First-principles data

DFT-LDA gives TiVN$_2$ (P$\bar{3}$m1) a v$_t$ (polycrystal) of 5.851 km/s and a Debye temperature from elastic wave velocities of 932.9 K. r2SCAN meta-GGA predicts that Ag has a v$_t$ (polycrystal) of 1.728 km/s and a Debye temperature from elastic wave velocities of 224.1 K. In experiments on it, the transverse speed of sound is 1.61 km/s (polycrystal, 295 K) and the Debye temperature is 215 K (representative value). AM05 predicts that α-NaOH has a v$_t$ (polycrystal) of 2.826 km/s and a Debye temperature from elastic wave velocities of 419.6 K. DFT (PBEsol) predicts that ordered InP$_{0.75}$As$_{0.25}$ (I$\bar{4}$2m) has a v$_t$ (polycrystal) of 2.484 km/s and a Debye temperature from elastic wave velocities of 278.3 K.